{"formula": "B1 calcium sulphide", "case": "under biaxial strain of +1.2% in the (111) plane", "xc": "PBE", "lattice parameter along the a axis [angstrom]": 5.740, "ρ_calc [g/cm^3]": 2.534, "avg. NN distance r_NN [angstrom]": 2.870, "shortest center-to-vertex distance in the S coordination polyhedron [angstrom]": 2.870, "longest S bond length in the first coordination shell [angstrom]": 2.870, "strain perpendicular to the (111) plane [%]": -0.818, "experiment": "unstrained CaS (Fm-3m): a = 5.69 Å (powder, X-ray diffraction); unstrained CaS (oldhamite, Fm-3m): density 2.59 g/cm³ (calculated from X-ray cell)"}